Simulation summary

As measured, BaIF (P4/nmm) has a bulk modulus of 36 GPa (powder, high-pressure X-ray diffraction). Within r²SCAN+rVV10, matlockite-type BaIF (P4/nmm) is found to have a bulk modulus of 35 GPa.
Within r2SCAN, NbMo3B4 (Amm2, #38) is found to have a bulk modulus of 310 GPa.
LaAg2Zn3 (P6/mmm, #191) was studied in r2SCAN, where its bulk modulus equals 85 GPa.
Experiment gives CaSiO3 (Pm-3m) a bulk modulus of 232 GPa (perovskite, X-ray diffraction compression). cubic CaSiO3 perovskite (Pm-3m) was studied in r2SCAN, where its bulk modulus equals 244 GPa.
Pd3CuGa (Cmcm, #63) was studied in r2SCAN, where its bulk modulus equals 174 GPa.
Within r2SCAN, ScMnGe (P-62m) is found to have a bulk modulus of 92 GPa.
Within r2SCAN, Ba2B2O5 (P21/c) is found to have a bulk modulus of 66 GPa.
RhZn (Pm-3m, #221) was studied in r2SCAN, where its bulk modulus equals 196 GPa.
Within r²SCAN+rVV10, delafossite CuScO2 (R-3m) is found to have a bulk modulus of 153 GPa.
Rb24Pb7AsF48 (P1, #1) was studied in r2SCAN, where its bulk modulus equals 25 GPa.
K2TiTeS2 (Cmcm) was studied in r²SCAN+rVV10, where its bulk modulus equals 27 GPa.
Al2SiTe (C2/m) was studied in r2SCAN, where its bulk modulus equals 28 GPa.